According to rVV10, CClF3 (space group Cmc21) (remark: doubtful: two programs disagree under rVV10) has a volume of 15.5 Å³/atom. At the DFT (r2SCAN) level, Au2Ca5 (space group C2/c) (under uniaxial strain of -1.2% in the [010] direction) shows a volume of 31.7 Å³/atom. Experiment gives unstrained Au2Ca5 (C2/c) a volume of 31.50 Å³/atom (diffraction). At the DFT (PBEsol) level, ordered In0.75Al0.25Sb0.375As0.625 (space group R3m) (P = 2 GPa) shows a volume of 28.2 Å³/atom. According to BLYP, AlGeSb (space group P-3m1) has a volume of 30.4 Å³/atom.